Simulation summary

crystal, symmetry, case, functional, remark, result, expt.
InW3, Fm-3m, -, PET-MAD-S 1.6 (machine-learned potential), -, Voigt–Reuss–Hill shear modulus 50.89 GPa; E_VRH 142.8 GPa; ω_max(Γ) of the simulation cell 195.7 1/cm, -
GaSe, P-6m2, "Cd substituting for Ga (site 1 of 2), 1 in 16", PBE+D3(BJ), -, "unit-cell edge length a 3.814 Å; cell length c 15.65 Å; ⟨d_NN⟩ (dopant site, 4-fold coordination) 2.588 Å; atomic volume change ΔΩ/Ω_0 0.148 %", -
AgCuAl2 intermetallic, "P-6m2, hexagonal", -, PBEsol, without LO-TO splitting, top zone-centre optical mode 291 1/cm, -
MnAu2 intermetallic, "I4/mmm, tetragonal", "Ga replacing Au, 1 in 18", PBE, -, mean density of states in a window of roughly ±0.4 eV centred on E_F 0.332 states/eV per atom; electron spin polarization in an energy window around E_F -1.62 %; maximum site-projected spin moment 3.937 μ_B, -
FePt2Ni intermetallic, "Pmm2, orthorhombic", -, PBE, -, mean density of states in a window of roughly ±0.4 eV centred on E_F 0.886 states/eV per atom; electron spin polarization in an energy window around E_F -48.57 %; maximum site-projected spin moment 2.958 μ_B, -
manganese iron telluride (Mn3FeTe4), "P-3m1, trigonal", "(10-10) face, 10.6 Å film", optB88-vdW, -, WF 4.68 eV, -
Mo2Te3S, "Cm, monoclinic", "two-dimensional structure, 2 layers", HSE06@PBE, doubtful, ionization energy 5.35 eV, -
yttrium nickelate, "Pnma, orthorhombic", -, r2SCAN+rVV10, -, magnetic moment 0.20 μB/atom, -
indium gallium arsenide (In2GaAs3), "Imm2, orthorhombic", -, PBE, -, V/N 27.6 Å³ per atom, -
MnS, R-3m, "Cl substituting for S, 1 in 14", PBEsol, -, "unit-cell edge length a 3.561 Å; cell length c 8.689 Å; ⟨d_NN⟩ (dopant site, 6-fold coordination) 2.739 Å; atomic volume change ΔΩ/Ω_0 -0.261 %", -
CoNiCu2 intermetallic, "P4mm, tetragonal", "Ir replacing Cu (next to 8 Cu and 4 Ni), under -3.6% of biaxial strain in the (001) plane, 1 in 18", LDA, -, energy of substitution 0.73 eV, -
BaAgBi intermetallic, "P63/mmc, hexagonal", -, r²SCAN, -, unit-cell edge length a 4.984 Å; cell length c 9.353 Å, "a = 4.949, c = 9.132 Å (powder XRD)"